1. Cr21V2Nb in C2/m, monoclinic: DFT-PBEsol calculated band gap 0.00 eV
2. tetragonal WB: DFT-HSE06 calculated band gap 0.00 eV [observed: band gap 0 eV (a metal, no gap)]
3. Ti2MoCu in Fm-3m, (110) surface, 6.5 Å film: DFT-HSE06 calculated band gap 0.00 eV
4. Cu7Pd3 in C2/m, monoclinic: r2SCAN+SOC calculated band gap 0.00 eV
5. ordered GaSe0.25S0.75 in C2/m, monoclinic, isolated sheet, 1 layer: HSE06+D3 calculated band gap 3.27 eV
6. BeCd2ZnS4 in R3m: DFT-HSE06 calculated band gap 2.66 eV
7. Sr2Ba2SeTe3 in Cmmm, orthorhombic: DFT-HSE06 calculated band gap 2.43 eV
8. AuUCsTe3 in Cmcm, orthorhombic: DFT-r2SCAN calculated band gap 0.00 eV
9. CBiO3 in R-3m, rhombohedral, isolated sheet, 1 layer: DFT (LDA) calculated band gap 2.38 eV
10. Au3CsSe2 in C2/m, monoclinic: GAM calculated band gap 2.50 eV
11. Mo5Ta3 in Im-3m, cubic: DFT (LDA) calculated band gap 0.00 eV
12. SnV4C2Se in P-6m2, hexagonal: PBEsol+DMFT calculated band gap 0.00 eV
13. NiCa4S6 in R-3c, rhombohedral: B1WC calculated band gap 1.21 eV
14. Al3RuSc2 (10-10) surface in P6_3/mmc, hexagonal, 9.1 Å film: DFT-HSE06 calculated band gap 0.00 eV
15. Zn2Rh2Ba (1 0 0) surface in I4/mmm, tetragonal, 11.2 Å film: DFT (LDA) calculated band gap 0.00 eV
16. Sn4AuPd6Cu (10-10) surface in P-3m1, trigonal, 3.9 Å film: DFT-HSE06 calculated band gap 0.00 eV
17. L12 GaFe3: DFT-PBEsol calculated band gap 0.00 eV
18. NdFe2Si2 in I4/mmm, (101) surface, 7.3 Å film: PBEsol+DMFT (remark: 4f levels left out) calculated band gap 0.00 eV
19. RhZrAs (1 1 0) surface in F-43m, cubic, 4.3 Å film: DFT-HSE06 calculated band gap 0.86 eV
20. CeTeCl, (001)-oriented slab, about 8 Å thick: DFT-HSE06 (remark: doubtful) calculated band gap 1.72 eV
21. chalcopyrite GaCuSe2 (1 1 0) surface in I-42d, tetragonal, 5.9 Å film: HSEsol calculated band gap 1.39 eV [observed: bulk GaCuSe2 (chalcopyrite, I-42d): band gap 1.63 eV (298 K, one of two listed values)]
22. InBaTeO6 (11-20) surface in P312, trigonal, 5.5 Å film: DFT-HSE06 calculated band gap 0.00 eV
23. HfGe6C7 in Imm2, orthorhombic: GW (G0W0 from r2SCAN) calculated band gap 1.86 eV
24. Pt2YCa (1 1 0) surface in Fm-3m, cubic, 4.9 Å film: TM calculated band gap 0.00 eV